Computed values

Within PBE, TiO2(B) (C2/m) (+2.4% uniaxial strain along [001]) is found to have a cell volume per atom of 12.3 Å^3/atom. In the lab, unstrained TiO2 (P42/mnm) shows a volume of 10.41 Å³/atom (diffraction). Si2CGe (R3m) (+4.5% biaxial strain in the (0001) plane) was studied in PET-OMat-S (machine-learned potential), where its cell volume per atom equals 17.3 Å^3/atom. Within PET-OMat-S (machine-learned potential), MgCo3O4 (P2/m) (-1.2% uniaxial strain along [010]) (remark: doubtful) is found to have a cell volume per atom of 9.8 Å^3/atom. Na5LiSe3 (P-62m, No. 189) (2 GPa) was studied in LDA, where its cell volume per atom equals 22.1 Å^3/atom. In2PSb (R3m, No. 160) (8 GPa) was studied in PET-OMat-S (machine-learned potential), where its cell volume per atom equals 27.4 Å^3/atom. Within SevenNet-0 (machine-learned potential), SnSi7C4Ge4 (P3m1, No. 156) (10 GPa) (remark: doubtful: it relaxed to a cell whose proportions differ from the given one's by over 8%) is found to have a cell volume per atom of 13.8 Å^3/atom. Cd2AsI (R3m, No. 160) was studied in r2SCAN+D3(BJ), where its cell volume per atom equals 32.9 Å^3/atom. Within PBE, Cu3BrI2 (Cm) (Imm2 order) is found to have a cell volume per atom of 26.5 Å^3/atom. Nd2CuO4 (I4/mmm, No. 139) was studied in PBE, where its cell volume per atom equals 13.0 Å^3/atom. Experiment gives it a volume of 13.45 Å³/atom (20 K, diffraction). Within r2SCAN, MoNbCo6 (P4/mmm, No. 123) is found to have a cell volume per atom of 11.4 Å^3/atom. Within PBEsol, Li2Ni3Ga (R-3m, No. 166) is found to have a cell volume per atom of 12.6 Å^3/atom. β-Si3N4 (P63/m, No. 176) (under biaxial strain of +0.8% in the (0001) plane) was studied in PBEsol, where its cell volume per atom equals 10.6 Å^3/atom. In experiments on unstrained Si3N4 (P63/m), the volume is 10.39 Å³/atom (200 K, diffraction). Within MACE-MPA-0 (machine-learned potential), NaLaRu2O6 (Amm2) (+2% biaxial strain in the (001) plane) is found to have a cell volume per atom of 12.3 Å^3/atom. In2GaAlAs4 (P3m1) was studied in PBE, where its cell volume per atom equals 26.6 Å^3/atom. Within PBE, C54 TiGe2 is found to have a cell volume per atom of 16.2 Å^3/atom. As measured, it has a volume of 15.97 Å³/atom (diffraction). K2RbBiI6 (Fm-3m, No. 225) was studied in r2SCAN, where its cell volume per atom equals 54.5 Å^3/atom.